Computed values

* BaMnSb2 in I4/mmm, under 2 GPa pressure: PBE+U largest atomic spin magnetic moment 4.343 μ_B [measured: BaMnSb2 (I4/mmm): ordered moment = 3.95 μB (for Mn, at 4 K, by neutron diffraction, on a single crystal)]